Computed values

Formula & Space group & Case & Theory & Remark & Result & measured \\
\hline
wurtzite AlN & P63mc & +1.12% shear strain between [0001] and [11-20] & DFT-PBEsol & - & static k value 8.6 & unstrained AlN (hexagonal, P63mc): static permittivity 8.5 \\
Rb4PdPtSe4 & C2/m & - & SevenNet-l3i5 (machine-learned potential) & - & incompressibility 25 GPa & - \\
NaGaO2 & R-3m & +3% biaxial strain in the (0001) plane & DFT (LDA) & - & cell volume per atom 10.3 Å³ per atom & unstrained NaGaO2 (Pna21): volume 13.12 Å³/atom (diffraction) \\
MgLuNi2P2 & P-3m1 & - & SevenNet-l3i5 (machine-learned potential) & - & Hill shear modulus 40.98 GPa; Young's modulus E in the Hill approximation 108.6 GPa; elastic modulus C11 235.1 GPa; elastic modulus C12 116.5 GPa; elastic modulus C13 72.02 GPa; elastic modulus C33 90.12 GPa & - \\
ordered Al0.5In0.5OCl & Pmm2 & - & HSE06+D3 & - & calculated lowest direct band-gap energy E_dir 5.165 eV & - \\
CaAg2Sn3 & P6/mmm & - & HSEsol & - & lowest ω_opt(Γ) (< 0 if imaginary) -25.74 1/cm & - \\
CaLaCuGa & F-43m & - & DFT-r2SCAN & - & ΔHf -0.35 eV/atom & - \\
Pt3SSe5 & R3 & - & DFT (LDA) & - & DOS near EF (about ±0.4 eV) 0.220 states/eV per atom & - \\
LT-TiPtGe & - & +1.5% biaxial strain in the (110) plane & DFT-PBEsol & - & lowest ω_opt(Γ) (< 0 if imaginary) 188.6 1/cm; direction-averaged optical dielectric constant 19.58; orientationally averaged refractive index in the long-wavelength limit 4.425 & - \\
BeZnS2 & Pmn2_1 & - & SevenNet-l3i5 (machine-learned potential) & - & cell volume per atom 17.1 Å³ per atom & - \\
Cs2PdS2 & Immm & - & DFT-HSE06 & - & cell volume per atom 29.4 Å³ per atom & - \\
BaPdO3 & P6322 & - & DFT-r2SCAN & - & harmonic average of the effective mass of holes over crystal directions 2.235 m_e & - \\
Sn3Pb3Si2 & P3m1 & +1% biaxial strain in the (0001) plane & DFT-HSE06 & - & calculated band gap 0.00 eV & - \\
AlBN2 & R3m & at 3 GPa & DFT-HSE06 & - & calculated lowest direct band-gap energy E_dir 5.431 eV & - \\
AuInSn & Ima2 & - & DFT-HSE06 & without LO-TO splitting & highest-frequency Γ mode without LO–TO splitting 142 1/cm & - \\
InAl5PAs5 & Pmm2 & at 2 GPa & DFT-r2SCAN & - & largest P–ligand distance in the first coordination shell 2.522 Å; (V − V0)/V0 -2.485 % & - \\
PbGe4SeTe4 & I4/mmm & - & DFT (LDA) & doubtful & harmonic average of the effective mass of holes over crystal directions 0.139 m_e & - \\
Sc4PSe3 & Pm-3m & -1% biaxial strain in the (111) plane & WC & - & cell volume per atom 19.0 Å³ per atom & - \\
Ba2Cu2Cd2S5 & C2/m & - & DFT-HSE06 & - & calculated lowest direct band-gap energy E_dir 2.193 eV & band gap 2.21 eV (UV-vis diffuse reflectance) \\
TiPd5Sb & P4/mmm & - & PET-OMat-S (machine-learned potential) & - & Hill shear modulus 53.65 GPa; Young's modulus E in the Hill approximation 142.7 GPa; elastic modulus C11 186.9 GPa; elastic modulus C12 110.8 GPa; elastic modulus C13 120.1 GPa; elastic modulus C33 184.8 GPa & - \\
Au5In & P4/mmm & - & DFT-r2SCAN & - & ΔHf -0.07 eV/atom & - \\
NbSi5C6 & P3m1 & - & PET-MAD-S 1.6 (machine-learned potential) & - & incompressibility 207 GPa & - \\
Mg2ScAl & P4/mmm & - & DFT-r2SCAN & - & ρ 2.438 g/cm3; average nearest-neighbor distance 2.999 Å; cell length a 4.241 Å; c-axis lattice parameter 4.565 Å; average distance from the Al site to its 12 nearest neighbors 3.077 Å & - \\
ordered MgSn0.5Ge0.5N2 & Pmn2_1 & - & DD-RSH-CAM & - & calculated band gap 3.33 eV & - \\
BaMg3Te4 & P6_3/mmc & - & DFT-r2SCAN & - & ΔHf -1.20 eV/atom & - \\
RbGaH4 & F-43m & +0.5% biaxial strain in the (111) plane & DFT (LDA) & - & E_strain 0.062 meV per atom; average in-plane normal stress (+ tensile, − compressive) 0.114 GPa & - \\
LuAuGe & P6_3mc & -2% uniaxial strain along [1-100] & DFT-PBEsol & - & cell length a 4.328 Å; c-axis lattice parameter 7.054 Å; ρ 12.71 g/cm3; average nearest-neighbor distance 2.686 Å; shortest Lu nearest-neighbour distance 2.887 Å; largest Lu–ligand distance in the first coordination shell 3.528 Å & unstrained LuAuGe (P63mc): a = 4.377, c = 7.117 Å (single crystal, 295 K, single-crystal X-ray diffraction) \\
NbAl & Fd-3m & on the lattice of WAl & DFT (LDA) & doubtful & mean Fermi speed 4.096 10⁵ m/s & - \\
MgCd4Hg3S8 & P3m1 & - & PET-MAD-S 1.6+D3(BJ) (machine-learned potential) & - & Hill shear modulus 13.72 GPa; Young's modulus E in the Hill approximation 38.25 GPa; elastic modulus C11 79.86 GPa; elastic modulus C12 54.34 GPa; elastic modulus C13 45.35 GPa; elastic modulus C33 91.54 GPa & - \\
CsInO2 & R-3m & - & evGW0@PBEsol & - & calculated band gap 3.51 eV & - \\
ordered PbS0.25Se0.25Te0.5 & P3m1 & - & HSE03 & - & calculated lowest direct band-gap energy E_dir 1.274 eV; harmonic average of the effective mass of holes over crystal directions 0.405 m_e & - \\
Sc4BiSb3Te4 & I4mm & - & vdW-DF-C09 & doubtful: it includes the strain energy of another functional's geometry & ΔHf -0.83 eV/atom & - \\